DFT results

At the r2SCAN meta-GGA level, Ni2Gd7B4C7 [#139] shows a volume of 14 Å³/atom. At the GGA-PBE level, ZrBr2 [#164] shows a volume of 29 Å³/atom. According to r2SCAN meta-GGA, Zr4Hf5B2C8 [#166] has a volume of 12 Å³/atom. According to r2SCAN+rVV10, Cu3KI4 [#23] has a volume of 32 Å³/atom. According to r2SCAN+rVV10, MoNbSr2O6 [#194] has a volume of 13 Å³/atom. According to GGA-PBE, BiNa3O4 [#15] has a volume of 14 Å³/atom. Experiment gives BiNa3O4 (P2/c) a volume of 13.08 Å³/atom (diffraction). According to GGA-PBE, GaNaCs2As2 [#72] has a volume of 33 Å³/atom. According to r2SCAN meta-GGA, MgAl2GeO6 [R3] has a volume of 9 Å³/atom. According to r2SCAN meta-GGA, Pb3Lu3La2 [#193] has a volume of 31 Å³/atom. According to HSE06 hybrid DFT, Ga4CdBaO8 [#44] has a volume of 14 Å³/atom. According to GGA-PBE, RhAl5 [I4/mcm] has a volume of 17 Å³/atom. According to GGA-PBE, BiSbO3 [#74] has a volume of 19 Å³/atom.